FeRh4AuGa2 [P4/mmm], biaxially strained by -3% in the (001) plane | PBEsol | computed energy gap 0.00 eV
ordered ZrSe1.2Te0.8 [P-3m1], (0001) in-plane biaxial strain of +1%, no out-of-plane cell relaxation | HSE12s+SOC | computed energy gap 0.00 eV
C12H8AgN5Te3 [C2] | DD-r2SCANH | computed energy gap 1.66 eV
LiPt4PdSb [P4/mmm] | HSE12s | computed energy gap 0.00 eV
CuCoCl3I [P1] | HSE06 (remark: doubtful) | computed energy gap 0.95 eV
HfSSe [P63mc], +1.5% uniaxial deformation along [1-100], cell otherwise fixed | HSE06 | computed energy gap 1.66 eV
Ru2CuAl6 [C2/c] | OFR2 | computed energy gap 0.00 eV
BaHfAsPO8 [Cm], (100) in-plane biaxial strain of +2.4%, no out-of-plane cell relaxation | B3LYP | computed energy gap 6.53 eV
C11H20N2Se3 [P1] | vdW-DF | computed energy gap 1.72 eV
As4SO7 [P-1], at 6 GPa | HSE06+D3(BJ) | computed energy gap 3.40 eV
CoPd2IrGe8 [C2], at 9 GPa | LAK | computed energy gap 0.00 eV
MnFe3PtNi3 [Cm], +3.6% shear, axes [010] and [001] | HSE06 (remark: not the ground state) | computed energy gap 0.00 eV
AgCu5P [P4/mmm] | revTPSS | computed energy gap 0.00 eV
Mo2Ni [I4/mcm] | SOGGA | computed energy gap 0.00 eV
C5H10N10S2 [P-1] | HISS | computed energy gap 2.55 eV
AgFeBr2I2 [C2] | HSE06 | computed energy gap 2.37 eV
HfTaTi2O8 [C2/m], (001) in-plane biaxial strain of +4.5%, no out-of-plane cell relaxation | PBEsol | computed energy gap 0.00 eV
AuAl [P213] | PBEsol | computed energy gap 0.00 eV; vs experiment: AuAl (phase not stated): band gap 0 eV (metallic, no gap)
Ni4In3Sn2Sb [P3m1] | PBEsol+DMFT | computed energy gap 0.00 eV
1T-titanium(IV) telluride | r2SCAN+D3(BJ) | computed energy gap 0.00 eV; vs experiment: band gap 0 eV (metallic, no gap)
Mo3Sb7 (trimolybdenum heptaantimonide) [Im-3m], ε_[001] = -1%, uniaxial | PBEsol | computed energy gap 0.00 eV
Sr2Zr3O8 [C2/m] | PBEsol | computed energy gap 3.85 eV
Mg2LiAlSe4 [I-42m] | PBE0 | computed energy gap 4.51 eV
Mg2GeTe4 [I-42m], at the lattice parameters of Mg2SiTe4 | RS-DDH | computed energy gap 1.79 eV
PbSiGe2 [Pmm2] | rMS-RPBEl | computed energy gap 0.00 eV
Sb4TeSe3Cl4 [P3m1], biaxially strained by -1.6% in the (0001) plane | HSE06+D3 | computed energy gap 1.69 eV
ordered Sr0.25Ca0.75O [Pm-3m] | LDA | computed energy gap 3.21 eV
CuGaTeS [Cc], (001) in-plane biaxial strain of +2%, no out-of-plane cell relaxation | B3PW91 | computed energy gap 1.73 eV
Cs2LiIrO6 [Fm-3m] | SOGGA11-X | computed energy gap 3.14 eV
ZrPt2S6 [C2/m], -1.5% uniaxial deformation along [010], cell otherwise fixed | CAM-B3LYP | computed energy gap 4.74 eV
PbCd4Se5 [Imm2], -4.5% uniaxial deformation along [001], cell otherwise fixed | TM | computed energy gap 1.43 eV
WCr10 [C2/m], (010) in-plane biaxial strain of +1%, no out-of-plane cell relaxation | HSE06 | computed energy gap 0.00 eV